First-principles data

Ca3WO6 [R-3] was studied in HSE, where its formation energy per atom equals -2.9 eV/atom. Measurements on Ca3WO6 (P21/c) find a formation enthalpy of -2930 kJ/mol (298 K, thermochemical tables).
Within r²SCAN, the Os2NbGa(211) surface [Fm-3m] is found to have a surface energy σ of 2.9 J/m².
Y2GeS [R-3m] was studied in r²SCAN, from the Fermi surface, where its average plasma frequency ωp equals 2.41 eV.
FeSbTe [P21/c] was studied in r²SCAN+rVV10, where its average volume per atom equals 20 Å³ per atom.
Within Boltzmann equation in r²SCAN+rVV10, Sb2Te2S [R-3m] is found to have a wave-like tunneling fraction of the lattice thermal conductivity at room temperature from the Boltzmann transport equation with r2SCAN of 13.03 %, a ratio of largest to smallest principal lattice thermal conductivity at room temperature from the phonon Boltzmann equation at the r²SCAN level of 3.83, a κ_lat along the lowest-conductivity axis (T = 300 K, BTE, r²SCAN) of 0.55 W m-1 K-1, a mean phonon Γ/ω at room temperature (r2SCAN BTE) of 5.07 % and a directionally averaged lattice thermal conductivity κL at room temperature from the r2SCAN phonon BTE of 1.58 W m-1 K-1.
Within r²SCAN, DyTaO4 (dysprosium orthotantalate) [P-1] is found to have an a-axis lattice thermal conductivity at room temperature (r2SCAN, phonon BTE) of 3.82 W m-1 K-1, a BTE-calculated b-direction phonon thermal conductivity κph at room temperature in r2SCAN of 4.21 W m-1 K-1, a κph ∥ c (300 K, BTE, r2SCAN) of 2.36 W m-1 K-1, a phonon MFP at 50% of cumulative κL at room temperature from the Boltzmann transport equation with r2SCAN of 14.8 nm, an isotopically pure average lattice thermal conductivity at room temperature (r2SCAN, BTE) of 3.49 W m-1 K-1 and a proportion of heat-carrying phonon scattering due to four-phonon interactions in an r2SCAN BTE calculation at room temperature of 9.1 %.
Within optB86b-vdW, C3S2 (tricarbon disulfide) [Cmce] is found to have a formation energy per atom of 0.7 eV/atom.
ordered Mg0.25Hg0.75S [P-43m] was studied in r²SCAN, where its lattice thermal conductivity along the most conductive direction at room temperature (BTE, r2SCAN) equals 0.63 W m-1 K-1.